Compound; Symmetry; Case; Functional; Remark; Result; observed
Fe₃Ge₂; No. 187; -; r²SCAN; -; net spin moment 1.40 μ_B/atom; Fe1.5Ge (alloy, Ni2In type, P63/mmc): saturation moment per atom = 0.84 μB
GeSi4C5; R3m; -; PBE; -; volume per atom 10.8 Å^3/atom; -
Mg₂ZnO₃; No. 164; +0.5% biaxial strain in the (11-20) plane; HSE06@PBE; -; theoretical direct band gap 4.999 eV; -
AgCdFeF6; P321; -; r²SCAN; -; maximum spin magnetic moment on a single atom 4.290 μB; -
LiZn₃B; No. 191; at 6 GPa; WC; -; DOS near E_F (about ±0.2 eV) 0.231 states/eV per atom; -
Ba3P4; Fdd2; on the lattice of Sr3P4; r²SCAN; -; m_h* (harmonic average over directions) 0.857 m_0; -
CoTaO₄; No. 109; -; PBE+U; -; ΔH_f -2.43 eV/atom; -
PbCdTe2; P4/mmm; at 1.5 GPa; SCAN; -; volume per atom 29.9 Å^3/atom; -
VPtSe₂Te₂; No. 10; -; PBE+D3(BJ); -; "DOS near E_F (about ±0.2 eV) 0.568 states/eV per atom; spin polarisation near the Fermi level 41.98 %; maximum spin magnetic moment on a single atom 1.526 μB"; -
Mg₃Au; No. 194; -0.8% biaxial strain in the (0001) plane; EAM (force field); -; volume per atom 22.4 Å^3/atom; unstrained Mg3Au (P63/mmc): volume = 19.72 Å³/atom (diffraction)
Ti4CN; I-4m2; +0.5% biaxial strain in the (001) plane; rev-vdW-DF2; -; theoretical energy band gap 0.00 eV; -
CrMoN₂; No. 164; at 4 GPa; PBE; doubtful; volume per atom 9.0 Å^3/atom; -
KGaSe2; I-42d; +1.6% biaxial strain in the (001) plane; RPBE; -; volume per atom 32.5 Å^3/atom; -
Cu₂GaAlO₄; No. 164; -; PBE; doubtful; m_h* (harmonic average over directions) 2.132 m_0; -
BaGe; No. 63; -; r²SCAN; doubtful; mean carrier speed at the Fermi energy 3.690 10⁵ m/s; -
GeSi2O6; C2; +2% uniaxial strain along [001]; r²SCAN; -; volume per atom 13.1 Å^3/atom; -
ordered Ta₀.₇₅Nb₀.₂₅Co₂; No. 160; spins alternating (11-20) planes; PBEsol; -; volume per atom 12.2 Å^3/atom; -
Mg₂CdZnO₄; No. 6; -; PBE; -; "a 5.390 angstrom; b 3.361 angstrom; c lattice constant 5.892 angstrom; density 4.519 g cm⁻³; nearest-neighbor distance averaged over all atoms 2.011 angstrom; lattice parameter β (conventional cell) 90.40 degrees"; -
ordered Ga₀.₅In₀.₅P; No. 156; -; LDA; -; ΔH_f -0.27 eV/atom; -
Cu3Au-type Pt₃Mn; -; -; PBE; without LO-TO splitting; ω_max(Γ) 198 cm^-1; -
LiNbS2; P-6m2; -0.5% biaxial strain in the (0001) plane; PBEsol; -; volume per atom 15.5 Å^3/atom; unstrained LiNbS2 (P63/mmc): volume = 15.49 Å³/atom (diffraction)
Ni; No. 225; no spin; PBEsol; doubtful: the average over energy may be far from the value at the Fermi level itself, and can even change the other way; DOS near E_F (about ±0.4 eV) 2.186 states/eV per atom; -
Pb₂TiSnO₆; No. 123; -; PBE; -; "a 4.058 angstrom; c lattice constant 8.055 angstrom; density 8.475 g cm⁻³; nearest-neighbor distance averaged over all atoms 2.155 angstrom"; -
SiTe₂; -; nanosheet; PBE; -; workfunction 4.78 eV; -